Fe2P-type Pd$_{2}$Ge by r²SCAN+rVV10 -> lattice constant a 6.649 Å, lattice constant c 3.494 Å; vs experimental value: a = 6.712, c = 3.408 Å (Fe2P type)
rock salt europium(II) telluride by r²SCAN -> cohesive energy 4.19 eV per atom
rock salt scandium mononitride by optB86b-vdW -> formation energy -2.16 eV per atom; vs experimental value: formation enthalpy -284.5 kJ/mol (single crystal, 298 K)
zircon-type terbium orthophosphate by LDA -> formation energy -3.41 eV per atom; vs experimental value: formation enthalpy -1969 kJ/mol (powder, 298.15 K, oxide-melt solution calorimetry)
double perovskite barium magnesium tungstate by MS2 (remark: without LO-TO splitting) -> highest zone-center phonon 812 cm⁻¹; vs experimental value: highest zone-centre phonon 817 cm⁻¹ (ordered perovskite, nu1 mode of WO6 octahedron, Raman)
SnTiNi$_{2}$ [Fm$\bar{3}$m, cubic] by r²SCAN+D3 -> magnetic moment 0.00 μB per atom
sodium magnesium trifluoride [Pnma, orthorhombic] by PBEsol, Reuss's bound at 300 K, on the crystal relaxed again in that -> bulk modulus 65 GPa; vs experimental value: bulk modulus 75.6 GPa (single crystal, Brillouin scattering)
dipalladium silicide [P$\bar{6}$2m, hexagonal] by SCAN -> volume 13.8 Å³ per atom; vs experimental value: volume 13.94 Å³/atom (diffraction)
dilithium molybdate [R$\bar{3}$, rhombohedral] by r²SCAN -> cohesive energy 5.19 eV per atom
Heusler Pd2TiSn [Fm-3m] by r²SCAN+D4 -> formation energy -0.63 eV per atom
A15 AlMo$_{3}$ by vdW-DF-cx -> lattice constant a 4.930 Å; vs experimental value: a = 4.95 Å (A15)
Ti$_{2}$Na$_{2}$Sb$_{2}$O [I4/mmm, tetragonal] by HSE06+D3 -> volume 19.1 Å³ per atom; vs experimental value: volume 20.40 Å³/atom (diffraction)
Cu3Au-type Rh$_{3}$Hf by SCAN -> formation energy -0.82 eV per atom
hexagonal indium(III) nitride by PBE -> formation energy 0.11 eV per atom; vs experimental value: formation enthalpy -4.2 kcal/mol (298 K)
C15 Pt$_{2}$La by r²SCAN -> cohesive energy 6.24 eV per atom
Cu2ZnSnS4 [I-4] by r²SCANh -> formation energy -0.61 eV per atom; vs experimental value: formation enthalpy -468 kJ/mol (at 298 K, by reaction calorimetry from simple sulphides)
Rh$_{3}$Th$_{7}$ [P6$_{3}$mc, hexagonal] by OFR2 -> volume 26.5 Å³ per atom; vs experimental value: volume 27.40 Å³/atom (diffraction)
γ-InSe [R3m] by PBE+D3 -> lattice constant a 4.036 Å, lattice constant c 24.909 Å; vs experimental value: a = 4, c = 24.946 Å (γ-3R, single crystal)
B2 RuSc by revPBE+D3 -> formation energy -0.57 eV per atom; vs experimental value: formation enthalpy -89 kJ/mol (give or take 0.023, by direct synthesis calorimetry)
defect chalcopyrite mercury indium selenide by BLYP -> formation energy -0.44 eV per atom
Tb$_{2}$Ba$_{3}$P$_{4}$S$_{16}$ [Pbcn, orthorhombic] by PBE -> volume 25.9 Å³ per atom; vs experimental value: volume 24.74 Å³/atom (293 K, diffraction)
Cs$_{2}$Ba$_{3}$P$_{4}$O$_{14}$ [P2$_{1}$2$_{1}$2$_{1}$, orthorhombic] by r²SCAN+rVV10 -> volume 17.4 Å³ per atom; vs experimental value: volume 17.60 Å³/atom (296 K, diffraction)
tungsten telluride [Pmn2$_{1}$, orthorhombic] by PBE0 -> magnetic moment 0.00 μB per atom
Ti$_{3}$Nd$_{2}$BaO$_{10}$ [P2$_{1}$/m, monoclinic] by revPBE+D3 -> formation energy -3.19 eV per atom